formula, space group, system, method, remark, result, experimental value
Mn2ZrTiO6, R3, "biaxial ε_∥ = -0.75%, (0001) plane", revPBE, -, total magnetic moment per atom 0.0 Bohr magnetons per atom, -
Ba2YPaO6, Fm-3m, pressure: 5 GPa, r²SCAN, -, calculated band gap 4.0 eV, -
SrPbHfTiO6, Pmm2, -2.4% uniaxial strain along [100], PBEsol, -, d_max from Sr to its first coordination shell 3.135 angstrom; mean ε_trans 0.800 %, -
Pb2SSe, R-3m, -, r²SCAN, -, E_form -0.7 eV per atom, -
ScGe2SbS5, P3m1, -, PET-MAD-S 1.6 (machine-learned potential), doubtful: it includes the strain energy of another functional's geometry, E_form -0.7 eV per atom, -
Sn2SbAuTe5, P3m1, on the lattice of Ge2SbAuTe5, PBEsol, -, average nearest-neighbor distance 2.912 angstrom; average Sn-site bond length (6 nearest neighbors) 3.004 angstrom, -
In8P3As5, Pm, -2% biaxial strain in the (001) plane, r²SCAN, -, length of lattice vector a 7.237 angstrom; cell parameter along the b axis 4.180 angstrom; unit-cell edge length c 14.30 angstrom; density 5.398 g/cm^3; average nearest-neighbor distance 2.568 angstrom; d_min(As–first shell) 2.592 angstrom, -
Hf6NbC4N3, R3m, -, PET-OMAD-S (machine-learned potential), -, bulk modulus 247 GPa, -
TiSiC2, R3m, at the lattice parameters of ZrSiC2, PBE, doubtful, hole effective mass (harmonic mean over directions) 0.657 m0, -
ReMoS4, -, "2D form, +1.6% in-plane uniaxial strain perpendicular to the shortest lattice vector, other dimensions fixed", PBE, -, average DOS within approximately ±0.2 eV of the Fermi level 0.498 states/eV per atom, -
Bi2TiWO8, C2, -, PBE, -, d_min(W–first shell) 1.846 angstrom; d_max from W to its first coordination shell 1.891 angstrom, -
YGa3, Pm-3m, at the lattice parameters of ScGa3, r²SCAN, -, average nearest-neighbor distance 2.887 angstrom; average Y-site bond length (12 nearest neighbors) 2.887 angstrom, -
AuZr2, I4/mmm, -, MACE-MPA-0 (machine-learned potential), -, average volume per atom 21 Å³ per atom, volume = 20.52 Å³/atom (diffraction)
HgP2, P4_32_12, -, PBE, doubtful, hole effective mass (harmonic mean over directions) 0.333 m0, -
Ga4N, Pm-3m, -, r²SCAN, without LO-TO splitting, highest-frequency Γ mode without LO–TO splitting 248 cm-1, -
SnPbSSe, -, "2D form, biaxially strained in plane by +2.25%", PBE, doubtful, ionization potential 4.0 eV, -